Formula	Space group	System	Functional	Result	experimental value
silver aluminum fluoride (Ag₂AlF₅)	-	thin (010)-oriented layer, approximately 14 Å thick, indexed in the ordered unit cell, with Br on the outermost F sites	HSEsol	calculated minimum vertical band gap 1.690 eV	-
lead tin selenide (PbSnSe₂)	R-3m, no. 166	(11-20) facet, 8.5 Å thick layer	HSE06	calculated minimum vertical band gap 1.388 eV	-
BaZrO₃ (BZO)	R-3c, no. 167	-	r²SCAN+D3(BJ)	calculated minimum vertical band gap 3.775 eV	BaZrO3 (cubic perovskite, Pm-3m): smallest direct gap 4.89 eV (UV-visible transmittance)
magnesium zinc nitride (MgZn₂N₂)	P-3m1, no. 164	(10-11) facet, 5.1 Å thick layer	r²SCAN+D3(BJ)	calculated minimum vertical band gap 0.588 eV	-
RbMgBi	P4/nmm	(100) surface, 12.4 Å film	HISS	calculated minimum vertical band gap 1.041 eV	-
silver gold aluminum oxide (AgAuAl₂O₄)	P-6m2, no. 187	(11-20) facet, 5.8 Å thick layer	GGA-PBEsol	calculated minimum vertical band gap 0.655 eV	-
In₂Ga₂BAs₅	I-4m2, no. 119	-	HSE06	calculated minimum vertical band gap 0.597 eV; reciprocal of the direction-averaged inverse hole effective mass 0.111 m0	-
thallium copper sulfide (TlCuS)	P4/nmm, no. 129	two-dimensional structure, 1L	MVS	calculated minimum vertical band gap 1.422 eV	-